| Formula | Space group | System | Theory | Remark | Result | observed |
|---|---|---|---|---|---|---|
| ZrTi2VC4 | Pmmm | -1.2% biaxial strain in the (001) plane | vdW-DF-cx | - | mean atomic volume 10.3 A^3/atom | - |
| Sr2PbTiO6 | P4/mmm | - | DFT (PBEsol) | - | density 6.480 g/cm^3; nearest-neighbor distance averaged over all atoms 2.140 Å; a-axis lattice constant 4.078 Å; lattice constant c 8.109 Å; Pb-site bond length averaged over the 6 nearest neighbours 2.082 Å | - |
| InCu4Ge | #187 | - | DFT (r2SCAN) | - | electronic density of states near the Fermi level (within about 0.2 eV) 0.289 states/eV per atom | - |
| Cd4GeSiO8 | #82 | - | RPBE | doubtful: it includes the strain energy of another functional's geometry | formation energy from the elements -1.47 eV/atom | - |
| Hf3Co2Cu2Sn4 | C2/m | - | DFT (PBE) | - | formation energy from the elements -0.20 eV/atom | - |
| trigonal Se | P3221 | +1.2% biaxial strain in the (11-20) plane | PBE+D3(BJ) | - | strain perpendicular to the (11-20) plane -1.162 % | - |
| wurtzite GaN | P63mc | -0.5% biaxial strain in the (0001) plane | DFT (PBE) | - | calculated bandgap 1.99 eV | unstrained GaN (P63mc): band gap = 3.4 eV (bulk) |
| gallia (Ga2O3) | #33 | in the Al2O3 lattice | r²SCAN+SOC | - | effective mass of electrons 0.31 mₑ | Ga2O3 (β, C2/m): electron mass = 0.28 m_e (isotropic average, n-type, optical Hall effect) |
| HgRbF3 | #221 | - | GW (G₀W₀@LDA) | - | calculated bandgap 2.55 eV | - |
| ordered WSe1.75Te0.25 | #156 | biaxial ε∥ = -3.6%, (0001) plane | GFN1-xTB (tight binding) | without LO-TO splitting | maximum zone-center phonon frequency (no LO-TO splitting) 323 cm⁻¹ | - |
| Ni3PdGeSi3 | #6 | - | DFT (LDA) | doubtful: it includes the strain energy of another functional's geometry | formation energy from the elements -0.52 eV/atom | - |
| β-silicon nitride | - | biaxial ε∥ = +1%, (0001) plane | DFT (PBEsol) | - | calculated Eg^dir 4.455 eV | unstrained Si3N4 (Fd-3m): band gap = 4.85 eV (powder, soft X-ray emission and absorption) |
| L21 InCu2Lu | - | - | PBE+D3(BJ) | - | formation energy from the elements -0.32 eV/atom | - |
| MnKH3 | #221 | - | SevenNet-0 (machine-learned potential) | - | mean atomic volume 11.4 A^3/atom | - |
| AlIn5P6 | #115 | - | PET-OMAD-S (machine-learned potential) | - | mean atomic volume 24.5 A^3/atom | - |
| Lu3ScN | Pm-3m | at 1.5 GPa | DFT (PBEsol) | - | mean atomic volume 20.4 A^3/atom | - |
| TaMo3S5Se3 | Pm | -0.75% uniaxial strain along [001] | PBE+rVV10L | - | electronic density of states near the Fermi level (within about 0.4 eV) 0.232 states/eV per atom | - |
| Ga4N | P-43m | - | MACE-MPA-0 (machine-learned potential) | - | mean atomic volume 16.2 A^3/atom | - |
| manganese gallium nitride (Mn3GaN) | #221 | biaxial ε∥ = +0.8%, (001) plane | DFT (r2SCAN) | - | electronic density of states near the Fermi level (within about 0.2 eV) 0.649 states/eV per atom; spin polarisation in the vicinity of the Fermi level -36.76 %; largest on-site spin moment 2.916 μB | unstrained Mn3GaN (cubic, Pm-3m): ordered moment = 2.34 μB (for Mn, 4.2 K) |
| La2Ag3Pd3Al4 | Amm2 | -1.6% biaxial strain in the (100) plane | PET-MAD-S 1.6 (machine-learned potential) | - | mean atomic volume 18.8 A^3/atom | - |
| rock-salt InP | Fm-3m | - | PET-OMat-S (machine-learned potential) | - | formation energy from the elements 0.02 eV/atom | InP (F-43m): formation enthalpy = -0.46 eV/atom (298 K) |
| SnSiGe2 | R3m | +1% biaxial strain in the (10-10) plane | GFN1-xTB (tight binding) | - | mean atomic volume 25.6 A^3/atom | - |
| Ga2InAs2Sb | #156 | biaxial ε∥ = -1%, (10-10) plane | PBE+D3 | doubtful | electronic density of states near the Fermi level (within about 0.2 eV) 0.024 states/eV per atom | - |
| GeSSe | #156 | - | PBE+D3(BJ) | - | mean atomic volume 20.8 A^3/atom | - |